Task: estimate the vdW-DF-cx result for Ir2InPb (P4/mmm).
Answer: incompressibility 171 GPa

Q: What does DFT (PBEsol) give for cotunnite (PbCl2) (Pnma)?
A: The incompressibility is 29 GPa.
In experiments on PbCl2 (Pnma), the bulk modulus is 34 GPa (powder, high-pressure XRD equation of state).

Task: estimate the SevenNet-l3i5 (machine-learned potential) result for Ti3In3Al2 (P-62m).
Answer: incompressibility 85 GPa

Q: What does r²SCAN+rVV10 give for Ag2CuZn (P4mm)?
A: The incompressibility is 124 GPa.

Task: estimate the DFT (r2SCAN) result for CsCl-type InLa (Pm-3m).
Answer: incompressibility 51 GPa

Task: estimate the DFT (PBEsol) result for CsYW2O8 (P-3m1).
Answer: incompressibility 23 GPa

Q: What does DFT (PBEsol) give for Sc5GaN6 (P2/m)?
A: The incompressibility is 212 GPa.

Q: What does hybrid DFT (HSE06) give for SrB2O4 (Cccm)?
A: The incompressibility is 101 GPa.

Q: What does PET-OMAD-S (machine-learned potential) give for Sc7InN8 (P4/mmm)?
A: The incompressibility is 195 GPa.

Task: estimate the PET-MAD-S 1.6+D3(BJ) (machine-learned potential) result for Al3P2As (P63mc).
Answer: incompressibility 79 GPa

Task: estimate the PET-OMat-S (machine-learned potential) result for ordered AlAs0.5P0.5 (C222).
Answer: incompressibility 74 GPa

Task: estimate the MACE-MPA-0 (machine-learned potential) result for ordered Na0.4K0.6Br (C2/m).
Answer: incompressibility 15 GPa

Task: estimate the DFT (r2SCAN) result for HfMn2Pt9 (P-3m1).
Answer: incompressibility 234 GPa

Q: What does DFT (PBEsol) give for Rh2PtSn (P4/mmm)?
A: The incompressibility is 233 GPa.

Task: estimate the DFT (PBEsol) result for CdY4Zn2Al (R-3m).
Answer: incompressibility 66 GPa

Task: estimate the DFT (LDA) result for CdScS2 (R-3m).
Answer: incompressibility 65 GPa

Task: estimate the MACE-MPA-0 (machine-learned potential) result for TiVP (Pmmn) (remark: doubtful).
Answer: incompressibility 211 GPa

Q: What does DFT (PBEsol) give for Ni2AlSi (Fm-3m)?
A: The incompressibility is 197 GPa.

Task: estimate the DFT (PBEsol) result for SrCa2TeO6 (R-3).
Answer: incompressibility 105 GPa

Q: What does PET-OMat-S (machine-learned potential) give for HfZrNi4Cu6 (Immm)?
A: The incompressibility is 151 GPa.

Task: estimate the hybrid DFT (HSE06) result for TaMn4Os (F-43m).
Answer: incompressibility 306 GPa

Q: What does rVV10 give for HfPt4Se9Te (P3m1)?
A: The incompressibility is 47 GPa.

Task: estimate the DFT (PBEsol) result for Ta4Nb3Ti (P4/mmm).
Answer: incompressibility 184 GPa

Q: What does PET-OMAD-S (machine-learned potential) give for Mg2LaAg (F-43m)?
A: The incompressibility is 42 GPa.